Computed values

| crystal | space group | functional | result | measured |
|---|---|---|---|---|
| brucite Mg(OH)$_2$ | P$\bar{3}$m1 | vdW-DF-cx | ΔH$_f$ -1.78 eV/atom | formation enthalpy = -218.7 kcal/mol (298 K) |
| TlMgCl$_3$ | Pnma | r2SCAN+rVV10 | crystal density 4.62 g/cm³; energy relative to competing phases 11 meV per atom; E$_{coh}$ 3.46 eV/atom | - |
| Sr$_2$FeSbO$_6$ | P2$_1$/m | r2SCAN+U | maximum on-site magnetic moment 3.96 μ_B; magnetization 0.00 T; energy by which FM order is favored over the best competing order -120 meV per magnetic atom | - |
| MnCuAsS | Cmcm | DFT (r2SCAN) | calculated smallest direct band-gap energy E$_g$,dir 0.34 eV | - |
| CdCrF$_5$ | C2/c | r2SCAN+U | degree of spin polarisation of a current flowing in the best direction 0.0 %; maximum altermagnetic splitting ΔE$_{max}$ 0.00 eV; average altermagnetic spin splitting 0.000 eV; energy gain of the most stable altermagnetic configuration over the lowest non-altermagnetic one -0.4 meV per magnetic atom | - |
| V$_2$CrC$_2$ | Cmcm | DFT (r2SCAN) | crystal density 6.28 g/cm³; energy relative to competing phases 86 meV per atom; E$_{coh}$ 6.01 eV/atom; DOS(E$_F$) 0.55 per eV per atom | - |
| KNa(BF$_4$)$_2$ | R$\bar{3}$ | hybrid DFT (HSE06) | calculated smallest direct band-gap energy E$_g$,dir 10.22 eV; crystal density 2.37 g/cm³ | - |
| Ru$_2$CrGe | Fm$\bar{3}$m | DFT (r2SCAN) | crystal density 10.23 g/cm³; energy relative to competing phases -165 meV per atom; E$_{coh}$ 5.29 eV/atom | - |
| HfO$_2$ | Pbcn | DFT (PBE) | ΔH$_f$ -3.44 eV/atom | HfO2 (P21/c): formation enthalpy = -1117 kJ/mol (298 K) |
| PbBiO$_2$F | P4/nmm | r2SCAN+rVV10 | net magnetization 0.00 μB/atom | - |
| LiBS2 | Pna21 | hybrid DFT (HSE06) | calculated smallest direct band-gap energy E$_g$,dir 4.52 eV | - |
| Hf2Sn2Se5S | Pmn21 | HSE06+D3 | volume per atom 24.7 Å^3/atom | - |
| Li$_2$Hf$_4$O$_9$ | C2/m | hybrid DFT (HSE06) | volume per atom 10.7 Å^3/atom | - |
| RhIn$_3$ | P4$_2$/mnm | DFT (r2SCAN) | calculated energy gap 0.00 eV | - |
| Mg$_2$TaB$_4$ | P6/mmm | DFT (r2SCAN) | net magnetization 0.00 μB/atom | - |
| TlCuW2O8 | P2 | DFT (r2SCAN) | volume per atom 12.1 Å^3/atom | - |
| CsLa$_2$BiO$_6$ | F$\bar{4}$3m | hybrid DFT (HSE06) | calculated smallest direct band-gap energy E$_g$,dir 4.14 eV | - |
| hexagonal MnCoGe | P6$_3$/mmc | DFT (r2SCAN) | net magnetization 1.44 μB/atom | saturation moment per atom = 0.92 μB (Ni2In type, approximate) |
| FeAlF6 | R-3 | DFT (r2SCAN) | ΔH$_f$ -3.23 eV/atom | - |
| NaMn$_3$O$_6$ | C2/m | r2SCAN+U | crystal density 3.81 g/cm³; energy relative to competing phases 14 meV per atom | - |
| SnSe | P2$_1$3 | DFT (PBE) | crystal density 4.84 g/cm³; energy relative to competing phases 202 meV per atom; E$_{coh}$ 3.13 eV/atom | SnSe (Pnma): cohesive energy = 619 kJ/mol (heats of formation); SnSe (orthorhombic distorted rock salt, Pnma): density = 6.18 g/cm³ (300 K) |
| La2AlMoO6 | P21/c | DFT (r2SCAN) | volume per atom 12.2 Å^3/atom | - |
| KAlSi$_3$O$_8$ | Cm | r2SCAN0 | ΔH$_f$ -2.96 eV/atom | KAlSi3O8 (orthoclase, C2/m): formation enthalpy = -3959.7 kJ/mol |
| Na$_2$LuAuCl$_6$ | P2$_1$/c | DFT (r2SCAN) | ΔH$_f$ -1.86 eV/atom | - |